{"compound": "Y4PdCu2Zn", "space_group": "R-3m", "system": "(11-20) surface, 9.8 Å film", "method": "r2SCAN", "γ_surf [J/m²]": 1.15}
{"compound": "Y3Al5O12 garnet", "method": "HSE06", "ΔHf [eV atom⁻¹]": -3.43, "measured": "formation enthalpy -7177 kJ/mol (298 K, calorimetry)"}
{"compound": "TaWSe4", "space_group": "Pmma", "system": "neutral V(Se) (next to 2 Ta and 1 W), 24 atoms/cell", "method": "r2SCAN+rVV10", "remark": "doubtful: the average over energy may be far from the value at the Fermi level itself, and can even change the other way", "DOS within ~0.4 eV of EF [states/eV per atom]": 0.294}
{"compound": "Y3RhPd2In2Sn", "space_group": "Amm2", "system": "(010) surface, 6.6 Å film", "method": "PBEsol", "workfunction [eV]": 3.29}